When tetragonal Fe2SrAs2 (I4/mmm) is calculated with DFT-PBE (remark: doubtful), the volume is 18.3 Å³/atom. When it is measured, the volume is 19.04 Å³/atom (diffraction).